Computed values

Calculations on wurtzite BeSe with MACE-MPA-0 (machine-learned potential) yield a C44 of 39.12 GPa. Calculations on SrLi3AuSb2 (R3m, No. 160) with MACE-MPA-0 (machine-learned potential) yield a C44 of 8.23 GPa, a polycrystalline Poisson's ratio ν (Hill average) of 0.311, a longitudinal wave velocity of the polycrystalline aggregate of 3.402 km/s, a polycrystalline transverse sound velocity of 1.781 km/s and an elastic-constant Debye temperature TD of 210.4 K. Calculations on NbAs (I41md, No. 109) with r²SCAN yield a C44 of 90.14 GPa, a polycrystalline Poisson's ratio ν (Hill average) of 0.267, a longitudinal wave velocity of the polycrystalline aggregate of 6.140 km/s, a polycrystalline transverse sound velocity of 3.460 km/s and an elastic-constant Debye temperature TD of 440.8 K. In the lab, it shows a Debye temperature of 450 K (Weyl semimetal phase, single crystal, calorimetric, thermal relaxation calorimetry). Calculations on Ti2ZrS6 (P-3m1) with PBE+D3(BJ) yield a C44 of 16.80 GPa and a polycrystalline Poisson's ratio ν (Hill average) of 0.198.